[BEEF-vdW] Ge2H12B2N2 [P21/c]: average electron effective mass = 0.99 m_0
[DFT-HSE06] SrAg₃ [P6₃/mmc]: E − E(R3̄m) = -17.97 meV/atom
[r²SCAN+rVV10] lithium niobate-type magnesium titanium trioxide, biaxially strained by -1% in the (0001) plane: average volume per atom = 10.0 A^3/atom; vs measured: unstrained MgTiO3 (R-3): volume = 10.25 Å³/atom (diffraction)
[HSEsol] MnP-type molybdenum monoarsenide, +0.75% [010] uniaxial strain: DOS within ~0.2 eV of EF = 0.339 states/eV per atom, elastic strain energy = 0.578 meV/atom, uniaxial normal stress (compression negative) = 1.694 GPa
[TPSS] Bi₃Se₄ [R3̄m], biaxially strained by -3% in the (0001) plane: DOS within ~0.2 eV of EF = 0.411 states/eV per atom
[GFN1-xTB (tight binding)] Ag7Cu [Pmmm]: E − E(P4/mmm) = 7.18 meV/atom
[PBEsol+DMFT] Ti₄S₂Se₅Te [P3m1]: largest long-lived d-shell local moment in the paramagnetic state = 0.087 Bohr magnetons, largest instantaneous d-electron local moment = 1.531 Bohr magnetons, mass enhancement factor = 1.120
[M08-SO] Ba2HgAs2 [Cmc21]: calculated bandgap energy = 1.75 eV
[DFT-HSE06] NiAg₂CuSn₄ [C2/m]: DOS within ~0.2 eV of EF = 0.293 states/eV per atom
[DFT-HSE06] RaPtCl6 [R-3m]: calculated minimum vertical band gap = 3.037 eV, hole eff. mass (directional harmonic avg.) = 1.746 m_0
[DFT-r2SCAN] Co₄Pt₃Ni₃ [P3m1]: magnetization M = 1.13 μ_B/atom
[DFT-r2SCAN] TiMoTaC₃ [P3m1], at a pressure of 12 GPa: average volume per atom = 10.2 A^3/atom
[r²SCAN+D3(BJ)] C₁₀H₁₂N₂ [Cc]: lattice parameter a = 4.953 Å, length of lattice vector b = 16.54 Å, c-axis lattice parameter = 10.02 Å, density = 1.303 g/cm³, average nearest-neighbour interatomic distance = 1.127 Å, conventional unit-cell parameter β = 95.82 degrees; vs measured: a = 5.113, b = 16.402, c = 10.171 Å (single crystal, 100 K, single-crystal X-ray diffraction, on the paper's own axes)
[LAK] SrVF₆ [Fm3̄m]: calculated bandgap energy = 0.00 eV
[N12] Mn₃Fe₃PtNi [P4mm] (remark: doubtful): heat of formation = -0.01 eV/atom
[MS0] AgNCO [Cmcm] (remark: doubtful: it includes the strain energy of another functional's geometry): heat of formation = 0.47 eV/atom